First-principles data

formula	symmetry	system	observed	method	remark	result
monoclinic Cu$_{2}$CdGeSeTe$_{3}$	Cm	-1.5% biaxial strain in the (001) plane	-	DFT (r2SCAN)	doubtful: the gap is so narrow that the bands may be crossed or inverted	computed direct gap E$_{g}$,dir 0.160 eV
rhombohedral GaAlB$_{3}$N$_{5}$	R3m	-	-	hybrid DFT (HSE06)	-	computed direct gap E$_{g}$,dir 4.819 eV; directionally averaged hole effective mass (harmonic mean) 0.912 mₑ; Hill shear modulus 175.0 GPa; Young's modulus E in the Hill approximation 435.4 GPa; elastic stiffness coefficient c$_{11}$ 512.8 GPa; elastic stiffness coefficient c$_{12}$ 175.8 GPa
In2O3	Pbcn	-	In2O3 (Ia-3): band gap = 2.6 eV	GLLB-SC	-	computed direct gap E$_{g}$,dir 2.725 eV
orthorhombic HfZr$_{2}$GeO$_{8}$	Cmm2	-	-	DFT (r2SCAN)	-	computed direct gap E$_{g}$,dir 2.997 eV
stishovite (SiO$_{2}$)	-	-3% uniaxial strain along [100]	unstrained SiO2 (P42/mnm): optical gap = 8.75 eV (single crystal, 290 K, optical absorption threshold)	hybrid DFT (HSE06)	-	computed direct gap E$_{g}$,dir 7.867 eV
trigonal InAl$_{3}$P$_{3}$Sb	P3m1	-	-	hybrid DFT (HSE06)	-	computed direct gap E$_{g}$,dir 1.052 eV; directionally averaged hole effective mass (harmonic mean) 0.280 mₑ; Hill shear modulus 39.91 GPa; Young's modulus E in the Hill approximation 101.4 GPa; elastic stiffness coefficient c$_{11}$ 130.6 GPa; elastic stiffness coefficient c$_{12}$ 48.70 GPa
monoclinic CaGe$_{4}$O$_{9}$	C2	-	-	HISS	-	computed direct gap E$_{g}$,dir 6.498 eV
rhombohedral InGa$_{3}$Al$_{4}$P$_{8}$	R3m	-	-	MVS	-	computed direct gap E$_{g}$,dir 2.377 eV
monoclinic Mg$_{2}$Pb$_{4}$S$_{3}$Se$_{3}$	Cm	-	-	GW (G₀W₀@r²SCAN)	-	computed direct gap E$_{g}$,dir 1.116 eV
rhombohedral InGa$_{4}$P$_{2}$As$_{3}$	R3m	-	-	PBEsol+D3(BJ)	-	computed direct gap E$_{g}$,dir 0.464 eV
orthorhombic K$_{3}$AgCl$_{4}$	Cmmm	on the lattice of K3NaCl4	-	DD-PBE0	-	computed direct gap E$_{g}$,dir 6.620 eV
tetragonal HgZn$_{4}$STe$_{4}$	I$\bar{4}$	-	-	DFT (LDA)	-	computed direct gap E$_{g}$,dir 0.626 eV
MgZn3S4	P-43m	-	Zn0.75Mg0.25S (alloy, P63mc): band gap = 3.95 eV (film, 300 K, optical transmission)	hybrid DFT (HSE06)	-	computed direct gap E$_{g}$,dir 3.583 eV
triclinic Ru$_{3}$As$_{7}$P$_{5}$	P1	-	-	PBE0	-	computed direct gap E$_{g}$,dir 2.361 eV
zinc-blende GaSb	F-43m	-	band gap = 0.73 eV (298 K)	MGGAC	-	computed direct gap E$_{g}$,dir 1.545 eV
cubic MgSiF$_{6}$	Fm$\bar{3}$m	-	-	optB88-vdW	-	computed direct gap E$_{g}$,dir 7.151 eV